At the HSE06 hybrid DFT level, orthorhombic In2AlN3 [Cmc21] (-2.4% (100) biaxial strain, out-of-plane dimension fixed) shows a calculated smallest direct gap of 2.167 eV. According to LAK, orthorhombic BiTaO4 [Cmmm] has a calculated smallest direct gap of 2.348 eV. When BiTaO4 (P-1) is measured, the band gap is 2.77 eV (powder, UV-visible diffuse reflectance).